Computed values

In the lab, CaSnO3 (R-3) shows a band gap of 4.4 eV (powder, optical absorption). AM05 predicts that ilmenite-type CaSnO3 has a computed widest gap in the density of states around EF of 3.159 eV and a computed gap between the highest occupied and lowest unoccupied levels of 3.159 eV.